Calculated properties

HSE gives rhombohedral Sb2Se2Te [R-3m] a calculated band-gap energy of 0.69 eV. DFT-LDA gives CaAg2Se2 [P-3m1] a calculated band-gap energy of 0.32 eV. DD-r²SCANH gives tetradymite-type Bi2Se2Te ((0001) biaxial strain, ε∥ = +1.5%, ε⊥ = 0) a calculated band-gap energy of 1.20 eV. In experiments on unstrained Bi2Se2Te (alloy, R-3m), the band gap is 0.25 eV (ARPES at 10-80 K). HISS predicts that orthorhombic Cu3SeF2 [Immm] (same cell size and shape as Ag3SeF2) (remark: doubtful: it relaxed to a cell whose proportions differ from the given one's by over 8%) has a calculated band-gap energy of 0.00 eV. PBEsol+SOC gives orthorhombic CrGa [Cmcm] a calculated band-gap energy of 0.00 eV. optB88-vdW predicts that hexagonal V4In3 [P6/mmm] (remark: not the ground state; doubtful) has a calculated band-gap energy of 0.00 eV. r²SCAN predicts that orthorhombic K2PtS2 [Cmc21] (1 GPa) has a calculated band-gap energy of 1.56 eV. GGA-PBEsol predicts that cubic HfRu3B [Pm-3m] has a calculated band-gap energy of 0.00 eV.